DFT results

When L12 NiAu3 (-1.5% uniaxial strain along [110]) is calculated with RPBE (remark: doubtful), the DOS near EF (about ±0.2 eV) is 0.629 states/eV per atom and the average Fermi velocity is 4.936 10⁵ m/s. Experimentally, unstrained MnTe (Fm-3m) has a volume of 26.73 Å³/atom (diffraction). When hexagonal manganese telluride (MnTe) (space group P6_3/mmc) (+2.4% biaxial strain in the (0001) plane) is calculated with LDA, the V/N is 22 Å3/atom.